Computed values

At the PBEsol level, HfTiSi₄C₆ (space group Cm) shows a formation energy per atom of -0.09 eV per atom. According to SevenNet-l3i5 (machine-learned potential), rhombohedral BaTiO₃ (space group R3m) ([112̄0] axis strained uniaxially by +1.5%) has a strain energy per atom of 0.372 meV per atom and a uniaxial stress (tension positive) of 0.621 GPa. According to r²SCAN, the lanthanum niobium oxide LaNbO₄ (space group I4₁/a) ((001) biaxial strain, ε = +1.6%) has a strain component in the direction normal to (001) of -1.355 %. At the r²SCAN level, the scandium aluminum nitride Sc₃AlN₄ (space group I4/mmm) (P = 5 GPa) shows a dilatation ΔV/V of -2.145 %. At the SCAN level, Ni₅Al₃ intermetallic (space group Cmmm) shows a calculated band gap of 0.00 eV. At the HSE06 level, the indium gold antimonide InAuSb₂ (space group P4̄m2) (remark: without LO-TO splitting) shows an ω_max(Γ) of 193 1/cm. According to r²SCAN, CoPdPt2N (space group P4/mmm) (on the lattice of CoPdNi2N) has an average nearest-neighbor distance ⟨dNN⟩ of 2.041 Å and a Pt-site bond length averaged over the 2 nearest neighbours of 1.899 Å. At the PBEsol level, the cesium rubidium gold chloride CsRbAuCl (space group F4̄3m) shows a B0 of 16 GPa. According to PBEsol, the lutetium scandium indium nitride LuSc₂InN₄ (space group P4/mmm) has an effective mass of electrons of 0.28 mₑ. According to SG4, Mg₅PdAl intermetallic (space group P4/mmm) has a B0 of 55 GPa. At the PBEsol level, CrMo4 (space group R-3m) shows a volume per atom of 14.6 A^3/atom. According to LDA+U, Cs₂NiPdCoS₄ (space group C2/m) (remark: doubtful: it includes the strain energy of another functional's geometry) has a Cs₂Pd₂CoS₄–Cs₂Ni₂CoS₄ mixing energy (Fmmm endmembers as reference) of 32.69 meV per atom. At the SCAN+rVV10 level, Lu4Se5S (space group P-1) (remark: doubtful: the cell isn't fully relaxed) shows a calculated lowest direct bandgap of 1.727 eV. According to RPA@r2SCAN, Mg₂ScPb intermetallic (space group P4/mmm) has a formation energy per atom of -0.28 eV per atom. In experiments on unstrained MoB (I41/amd), the volume is 10.23 Å³/atom (diffraction). At the PBEsol level, alpha-MoB ((100) biaxial strain, ε = +0.8%) shows a volume per atom of 10.3 A^3/atom. In the lab, unstrained GaN (F-43m) shows a highest zone-centre phonon of 552 cm⁻¹. At the r²SCAN level, zinc-blende GaN ([111] axis strained uniaxially by +2.25%) (remark: without LO-TO splitting) shows an ω_max(Γ) of 543 1/cm. At the r²SCAN level, Ta₅Ru intermetallic (space group C2/m) ([010] axis strained uniaxially by +3%) shows a volume per atom of 17.3 A^3/atom. According to r2SCAN+D3(BJ)-ATM, SrCd3In6O12Te (space group R3m) (remark: doubtful: it includes the strain energy of another functional's geometry) has a formation energy per atom of -1.54 eV per atom. At the r2SCAN+D3(BJ) level, Nb₂CSe₂ (space group C2/m) shows a volume per atom of 17.3 A^3/atom. According to r2SCAN+rVV10, TiWSeTe₃ (space group P3m1) has a wavenumber of the lowest-lying optical phonon at the Brillouin zone centre (negative if imaginary) of 20.60 1/cm. According to PBEsol, GaB₄As₄Sb (space group Imm2) has a Debye temperature (elastic) of 519.6 K. When MgGeN2 (Pna21) is measured, the band gap is 4.28 eV (film, optical transmittance). According to HSE06, MgGeN₂ (space group P6₃/mmc) has a calculated band gap of 1.33 eV. At the PBEsol level, In₂TeS (space group Pmn2₁) ([001] axis strained uniaxially by -1.2%) shows a lattice parameter a of 4.192 Å, a unit cell dimension b of 4.759 Å, a lattice constant c of 11.00 Å, a density of 5.892 g/cc, an average nearest-neighbor distance ⟨dNN⟩ of 2.617 Å and a smallest first-neighbour distance of indium of 2.526 Å. When AgInS2 (R-3m) is measured, the volume is 19.76 Å³/atom (diffraction). At the r2SCAN+SOC level, AgInS2 (space group P-4m2) shows a volume per atom of 24.5 A^3/atom. At the mBEEF level, La₂PdPt intermetallic (space group Amm2) shows a calculated band gap of 0.00 eV. According to PBEsol, TiPdCuIn intermetallic (space group F4̄3m) has an electronic density of states near the Fermi level (within about 0.2 eV) of 0.506 states/eV per atom, an avg. Fermi velocity vF of 3.337 10⁵ m/s, a VRH shear modulus G of 36.31 GPa, a Hill-averaged Young's modulus of 100.8 GPa, a stiffness matrix element C11 of 162.6 GPa and a stiffness matrix element C12 of 143.8 GPa. At the WC level, WAl₃ intermetallic (space group P4/mmm) (remark: doubtful) shows an electronic density of states near the Fermi level (within about 0.2 eV) of 0.493 states/eV per atom and an avg. Fermi velocity vF of 5.924 10⁵ m/s. At the PBEsol level, SrLaPdIn intermetallic (space group F4̄3m) shows a stiffness matrix element C44 of 6.36 GPa, a direction-averaged ωp of 4.002 eV, a direction-averaged resistivity scaling figure of merit (ρ0λ) of 15.42 10⁻¹⁶ Ω m², a VRH Poisson's ratio of 0.445, a longitudinal sound speed in the polycrystalline material of 2.962 km s⁻¹ and a transverse wave speed cT in a polycrystalline solid of 0.933 km s⁻¹. In the lab, unstrained Ni3Sn (P63/mmc) shows a band gap of 0 eV (a metal, no gap). At the HSE06 level, Ni₃Sn intermetallic (space group P6₃/mmc) (+1.6% equibiaxial strain in (101̄0), other strain components zero) shows a calculated band gap of 0.00 eV. According to r2SCAN+SOC, Sr8BaLaZn2 (space group I4/mmm) has a formation energy per atom of 0.01 eV per atom. At the rSCAN level, Ga₂Al₃P₂As₃ (space group R3m) shows a calculated band gap of 1.57 eV. According to r2SCAN-L, the silver nickel silicide AgNi₂Si (space group I4/mcm) has an electronic density of states near the Fermi level (within about 0.4 eV) of 0.487 states/eV per atom.